| compound | space group | case | theory | result | experiment |
|---|---|---|---|---|---|
| CuTmGe | No. 186 | - | DFT (PBEsol) | lattice constant a 4.184 Å; lattice constant c 7.240 Å; density 9.233 g/cm³; mean distance to the nearest neighbour 2.599 Å; shortest distance from Cu to its first shell of neighbours 2.424 Å; longest distance from Cu to its first shell of neighbours 2.424 Å | - |
| PdNiHf₈ | No. 123 | - | r2SCAN meta-GGA | lattice constant a 3.175 Å; lattice constant c 19.89 Å; density 13.19 g/cm³; mean distance to the nearest neighbour 2.923 Å; shortest distance from Hf to its first shell of neighbours 2.755 Å; longest distance from Hf to its first shell of neighbours 3.586 Å | - |
| MoPbSe₃Te | No. 6 | - | rev-vdW-DF2 | lattice constant a 6.436 Å; lattice constant b 3.577 Å; lattice constant c 7.208 Å; density 7.176 g/cm³; mean distance to the nearest neighbour 2.627 Å; β of the conventional cell 111.4 ° | - |
| Cu₂Au₉Mn | No. 123 | at 15 GPa | r2SCAN meta-GGA | lattice constant a 3.967 Å; lattice constant c 11.59 Å; density 17.80 g/cm³; mean distance to the nearest neighbour 2.758 Å; shortest distance from Cu to its first shell of neighbours 2.743 Å; longest distance from Cu to its first shell of neighbours 2.805 Å | - |
| VCa₂O₄ | No. 122 | spins ferromagnetic | r2SCAN meta-GGA | lattice constant a 7.770 Å; lattice constant c 6.958 Å; density 3.085 g/cm³; mean distance to the nearest neighbour 1.942 Å | - |
| LaSO | No. 64 | - | r2SCAN meta-GGA | lattice constant a 13.25 Å; lattice constant b 5.945 Å; lattice constant c 5.940 Å; density 5.310 g/cm³; mean distance to the nearest neighbour 2.289 Å | a = 13.215, b = 5.943, c = 5.938 Å (diffraction, on the paper's own axes) |
| palmierite-type barium orthovanadate | - | - | HSE06 hybrid DFT | lattice constant a 5.809 Å; lattice constant c 21.24 Å; density 5.151 g/cm³; mean distance to the nearest neighbour 1.920 Å; shortest distance from V to its first shell of neighbours 1.686 Å; longest distance from V to its first shell of neighbours 1.709 Å | a = 5.785, c = 21.317 Å (powder X-ray diffraction), density 5.14 g/cm³ (hexagonal, 298 K) |
| Nb₂TaC₃ | No. 71 | at 3 GPa | r2SCAN meta-GGA | lattice constant a 3.156 Å; lattice constant b 4.462 Å; lattice constant c 9.471 Å; density 10.03 g/cm³; mean distance to the nearest neighbour 2.223 Å; mean distance from the C site to its 6 nearest neighbours 2.232 Å | - |
| SnPd₅Te₂ | No. 139 | -2% biaxial strain in the (001) plane | r²SCAN+D3(BJ) | lattice constant a 3.932 Å; lattice constant c 19.86 Å; density 9.799 g/cm³; mean distance to the nearest neighbour 2.675 Å; shortest distance from Sn to its first shell of neighbours 2.780 Å; longest distance from Sn to its first shell of neighbours 2.822 Å | - |
| ordered SnCdSe₁.₅Te₀.₅ | No. 12 | at 1.5 GPa | r2SCAN meta-GGA | lattice constant a 13.78 Å; lattice constant b 4.212 Å; lattice constant c 7.209 Å; density 6.672 g/cm³; mean distance to the nearest neighbour 2.862 Å; shortest distance from Te to its first shell of neighbours 3.006 Å | - |
| Zn₅CdS₆ | No. 146 | +4.5% uniaxial strain along [11-20] | HSE06 hybrid DFT | lattice constant a 6.728 Å; lattice constant c 18.89 Å; density 4.128 g/cm³; mean distance to the nearest neighbour 2.371 Å; shortest distance from S to its first shell of neighbours 2.344 Å; longest distance from S to its first shell of neighbours 2.542 Å | - |
| zinc orthogermanate | No. 122 | - | DFT (PBEsol) | lattice constant a 7.126 Å; lattice constant c 6.628 Å; density 5.277 g/cm³; mean distance to the nearest neighbour 1.822 Å | Zn2GeO4 (hexagonal, R-3): density 4.82 g/cm³ |
| PtHf₂ZrS₈ | No. 156 | - | r²SCAN+rVV10 | lattice constant a 3.613 Å; lattice constant c 22.81 Å; density 5.795 g/cm³; mean distance to the nearest neighbour 2.507 Å | - |
| KReBr6 | R-3 | -3% biaxial strain in the (0001) plane | r2SCAN meta-GGA | lattice constant a 6.776 Å; lattice constant c 19.47 Å; density 4.535 g/cm³; mean distance to the nearest neighbour 2.581 Å; shortest distance from Br to its first shell of neighbours 2.479 Å; longest distance from Br to its first shell of neighbours 2.479 Å | - |
| C₁₆H₁₅ | No. 2 | at 1.5 GPa | r²SCAN+D3(BJ) | lattice constant a 8.191 Å; lattice constant b 7.636 Å; lattice constant c 8.643 Å; density 1.418 g/cm³; mean distance to the nearest neighbour 1.157 Å; shortest distance from C to its first shell of neighbours 1.081 Å | C16H15 (P-1): a = 8.157, b = 8.816, c = 9.173 Å (single crystal, 100 K, single-crystal X-ray diffraction, on the paper's own axes) |
| SnSiO4 | Cc | - | r2SCAN meta-GGA | lattice constant a 9.656 Å; lattice constant b 5.031 Å; lattice constant c 8.874 Å; density 3.580 g/cm³; mean distance to the nearest neighbour 1.670 Å; β of the conventional cell 114.9 ° | - |